DFT results

Zn3TeO4F4 (P2/m) by r2SCAN+rVV10 => net spin moment 0.00 μB per atom
Cs2Ag2SnTe2S2 (C2/c) by r2SCAN+rVV10 => cell volume per atom 32.4 Å3/atom
Ca2La3Ge3 (P63/mcm) by DFT (r2SCAN) => ΔE$_{f}$ -0.84 eV/atom
Fe$_{4}$Sb$_{2}$O$_{9}$ (Pbam), (010) facet by DFT (r2SCAN) => ionisation energy 5.73 eV
tungsten rhenium iron phosphide (WRe$_{3}$Fe$_{4}$P$_{4}$) (Pmc2$_{1}$), (101) facet, without spin polarization by DFT (r2SCAN) => specific surface energy 2.40 J/m^2
BiIn$_{2}$AsS$_{2}$ (P3m1) by rev-vdW-DF2 => cell volume per atom 28.1 Å3/atom
MgSnN2 (Pna21) by hybrid DFT (HSE06) => calculated E$_{g}$ 2.32 eV [experiment: MgSnN2 (alloy, Fm-3m): band gap 2.3 eV]
scandium titanium nitride (ScTi$_{5}$N$_{3}$) (Pmn2$_{1}$), (101) facet by DFT (r2SCAN) => specific surface energy 2.48 J/m^2
calcium magnesium germanide (CaMgGe$_{3}$) (Pm$\bar{3}$n) by DFT (r2SCAN) => net spin moment 0.00 μB per atom
titanium nitride (Ti$_{7}$N$_{8}$) (R$\bar{3}$m) by DFT (r2SCAN) => mass density 5.22 g/cm3, cohesive energy 6.46 eV/atom, total DOS at the Fermi energy 0.295 per eV per atom
Ta2NiRhBe2 (Cmcm), (100) surface, no spin by DFT (r2SCAN) => specific surface energy 2.68 J/m^2
magnesium zinc oxide (MgZnO$_{2}$) (P4/mmm) by G0W0 from r2SCAN => offset of the lowest direct bandgap above the fundamental bandgap in one-shot GW before excitonic corrections 1.30 eV